Simulation summary

formula  space group  method  remark  result  experimental value
Cd3ZnSe2Te2  P3m1  PET-OMat-S (machine-learned potential)  -  Hill shear modulus 15.93 GPa; Hill Young's modulus E_H 42.24 GPa; C11 61.87 GPa; C12 31.86 GPa; C13 26.18 GPa; C33 72.50 GPa  -
CaMgPd2Si2  P-3m1  PET-OMAD-S (machine-learned potential)  -  Hill shear modulus 46.57 GPa; Hill Young's modulus E_H 118.4 GPa; C11 194.5 GPa; C12 73.62 GPa; C13 39.55 GPa; C33 117.8 GPa  -
Cd3HgSTe3  Pm  PBEsol  -  Hill shear modulus 13.60 GPa; Hill Young's modulus E_H 37.01 GPa; isotropic Poisson ratio (VRH) 0.361; longitudinal acoustic velocity (polycrystalline average) 3.164 km s⁻¹; transverse wave speed c_T in a polycrystalline solid 1.476 km s⁻¹; Debye temperature (elastic) 156.4 K  -
TiCo2P2  P-3m1  MACE-MPA-0 (machine-learned potential)  -  Hill shear modulus 70.16 GPa; Hill Young's modulus E_H 182.1 GPa; C11 211.0 GPa; C12 114.9 GPa; C13 101.6 GPa; C33 302.6 GPa  -
Ta5WCN5  P3m1  SevenNet-0 (machine-learned potential)  -  Hill shear modulus 124.5 GPa; Hill Young's modulus E_H 328.0 GPa; C11 449.7 GPa; C12 195.5 GPa; C13 190.3 GPa; C33 692.0 GPa  -
MgCdAl4O8  F-43m  PBEsol  -  Hill shear modulus 80.54 GPa; Hill Young's modulus E_H 211.4 GPa; C11 250.9 GPa; C12 156.4 GPa; C44 115.1 GPa  -
Sb2Te3  P21/m  PBEsol  -  Hill shear modulus 11.21 GPa; Hill Young's modulus E_H 29.09 GPa; isotropic Poisson ratio (VRH) 0.297; longitudinal acoustic velocity (polycrystalline average) 2.502 km s⁻¹; transverse wave speed c_T in a polycrystalline solid 1.344 km s⁻¹; Debye temperature (elastic) 138.6 K  Sb2Te3 (R-3m): shear modulus = 18 GPa (polycrystal, 300 K, resonant ultrasound), Young's modulus = 45 GPa (polycrystal, 300 K, resonant ultrasound), longitudinal speed of sound = 2.95 km/s (polycrystal, 300 K, resonant ultrasound), transverse speed of sound = 1.75 km/s (polycrystal, 300 K, resonant ultrasound); Sb2Te3 (trigonal, R-3m): Debye temperature = 160 K (80 K)
PbAg2S2  P-3m1  PET-MAD-S 1.6 (machine-learned potential)  -  Hill shear modulus 15.67 GPa; Hill Young's modulus E_H 43.25 GPa; C11 80.24 GPa; C12 49.68 GPa; C13 49.75 GPa; C33 81.83 GPa  -
Pt3Ni3Ge2Si  P-62m  MACE-MPA-0 (machine-learned potential)  -  Hill shear modulus 42.14 GPa; Hill Young's modulus E_H 117.1 GPa; C11 231.8 GPa; C12 141.8 GPa; C13 159.4 GPa; C33 203.6 GPa  -
ScInAlN3  P3m1  PET-OMat-S (machine-learned potential)  -  Hill shear modulus 110.1 GPa; Hill Young's modulus E_H 277.4 GPa; C11 360.1 GPa; C12 132.0 GPa; C13 84.74 GPa; C33 407.6 GPa  -
RbMgN3O6  R3  SevenNet-0 (machine-learned potential)  -  Hill shear modulus 11.55 GPa; Hill Young's modulus E_H 29.90 GPa; C11 39.17 GPa; C12 16.90 GPa; C13 16.33 GPa; C33 40.26 GPa  -
Pb2CdSnS4  R3m  PET-OMat-S (machine-learned potential)  -  Hill shear modulus 17.04 GPa; Hill Young's modulus E_H 46.40 GPa; C11 74.02 GPa; C12 47.95 GPa; C13 44.11 GPa; C33 82.59 GPa  -
SrCaCu2As2  P-3m1  r2SCAN  -  Hill shear modulus 47.80 GPa; Hill Young's modulus E_H 116.0 GPa; C11 165.4 GPa; C12 41.71 GPa; C13 31.28 GPa; C33 92.99 GPa  -
α-BeO  -  PBEsol  -  Hill shear modulus 154.1 GPa; Hill Young's modulus E_H 373.8 GPa; C11 435.7 GPa; C12 125.5 GPa; C13 89.22 GPa; C33 474.7 GPa  shear modulus = 162 GPa (bromellite, 298 K), Young's modulus = 345 GPa, C11 = 470 GPa (bromellite), C12 = 125 GPa (from X-ray data), C13 = 88 GPa (bromellite), C33 = 494 GPa (bromellite, 298 K)
BeCd3Se2Te2  Cmm2  PET-OMat-S (machine-learned potential)  -  Hill shear modulus 16.89 GPa; Hill Young's modulus E_H 44.87 GPa; isotropic Poisson ratio (VRH) 0.329; longitudinal acoustic velocity (polycrystalline average) 3.503 km s⁻¹; transverse wave speed c_T in a polycrystalline solid 1.770 km s⁻¹; Debye temperature (elastic) 191.8 K  -
TiMo2Nb3C3  R3  MACE-MPA-0 (machine-learned potential)  -  Hill shear modulus 77.92 GPa; Hill Young's modulus E_H 210.4 GPa; C11 392.1 GPa; C12 155.6 GPa; C13 159.4 GPa; C33 377.0 GPa  -
Y2C3N6  C2/m  PBEsol  -  Hill shear modulus 45.37 GPa; Hill Young's modulus E_H 119.5 GPa; isotropic Poisson ratio (VRH) 0.317; longitudinal acoustic velocity (polycrystalline average) 6.851 km s⁻¹; transverse wave speed c_T in a polycrystalline solid 3.549 km s⁻¹  -
Ba2HfS4  I4/mmm  PBEsol  -  Hill shear modulus 32.48 GPa; Hill Young's modulus E_H 83.29 GPa; C11 137.4 GPa; C12 24.74 GPa; C13 31.86 GPa  -
Zr2AgCu  P4mm  EAM (force field)  -  Hill shear modulus 32.16 GPa; Hill Young's modulus E_H 87.39 GPa; C11 113.6 GPa; C12 91.10 GPa; C13 97.63 GPa; C33 140.7 GPa  -
PtCuAl2  Cmme  PET-MAD-S 1.6 (machine-learned potential)  -  Hill shear modulus 29.12 GPa; Hill Young's modulus E_H 81.71 GPa; isotropic Poisson ratio (VRH) 0.403; longitudinal acoustic velocity (polycrystalline average) 4.361 km s⁻¹; transverse wave speed c_T in a polycrystalline solid 1.757 km s⁻¹; Debye temperature (elastic) 247.2 K  -
BaSr2Lu4O9  R3  MACE-MPA-0 (machine-learned potential)  -  Hill shear modulus 59.38 GPa; Hill Young's modulus E_H 152.2 GPa; C11 210.6 GPa; C12 85.99 GPa; C13 55.30 GPa; C33 231.1 GPa  -
BaHgS2  R-3m  PET-OMat-S (machine-learned potential)  -  Hill shear modulus 4.34 GPa; Hill Young's modulus E_H 12.33 GPa; C11 30.56 GPa; C12 18.18 GPa; C13 21.23 GPa; C33 62.73 GPa  -
Hg3S2Te  P63mc  PET-OMAD-S (machine-learned potential)  -  Hill shear modulus 8.08 GPa; Hill Young's modulus E_H 22.99 GPa; C11 64.65 GPa; C12 43.32 GPa; C13 36.14 GPa; C33 83.93 GPa  -
Cd5AuAg2  Immm  MACE-MPA-0 (machine-learned potential)  doubtful: it relaxed to a cell whose proportions differ from the given one's by over 8%  Hill shear modulus 17.10 GPa; Hill Young's modulus E_H 47.25 GPa; maximum phonon frequency at Γ (simulation cell) 148.2 cm^-1; mixing energy relative to Au3Ag and Cd3Ag in the Cmmm structure -50.20 meV/atom; isotropic Poisson ratio (VRH) 0.381; longitudinal acoustic velocity (polycrystalline average) 2.963 km s⁻¹  -
In2Ga3Al2P7  R3m  PET-MAD-S 1.6 (machine-learned potential)  -  Hill shear modulus 41.68 GPa; Hill Young's modulus E_H 105.3 GPa; C11 136.9 GPa; C12 46.42 GPa; C13 36.93 GPa; C33 154.6 GPa  -
ScInS2  R-3m  PBEsol  -  Hill shear modulus 31.52 GPa; Hill Young's modulus E_H 79.26 GPa; C11 99.71 GPa; C12 26.43 GPa; C13 32.02 GPa  -
Sr2ZrSnO6  Pm  PBEsol  -  Hill shear modulus 27.70 GPa; Hill Young's modulus E_H 73.41 GPa; isotropic Poisson ratio (VRH) 0.325; longitudinal acoustic velocity (polycrystalline average) 4.939 km s⁻¹; transverse wave speed c_T in a polycrystalline solid 2.514 km s⁻¹  -
Ba2AgP  R3m  PBEsol  -  Hill shear modulus 11.74 GPa; Hill Young's modulus E_H 30.29 GPa; C11 39.80 GPa; C12 19.30 GPa; C13 15.71 GPa  -
Cd2Al2Se5  P-3m1  LDA  -  Hill shear modulus 19.50 GPa; Hill Young's modulus E_H 50.74 GPa; C11 90.49 GPa; C12 40.27 GPa; C13 21.39 GPa  -
GaAlAsSb  P3m1  PBEsol  -  Hill shear modulus 34.31 GPa; Hill Young's modulus E_H 86.72 GPa; C11 112.8 GPa; C12 40.91 GPa; C13 28.40 GPa  -
Hg2Mg3S4Se  R3m  PBEsol  -  Hill shear modulus 15.89 GPa; Hill Young's modulus E_H 43.54 GPa; C11 79.24 GPa; C12 48.47 GPa; C13 41.27 GPa  -
NbRuCu4  F-43m  SevenNet-0 (machine-learned potential)  -  Hill shear modulus 26.34 GPa; Hill Young's modulus E_H 74.94 GPa; C11 210.2 GPa; C12 137.1 GPa; C44 21.10 GPa; isotropic Poisson ratio (VRH) 0.423  -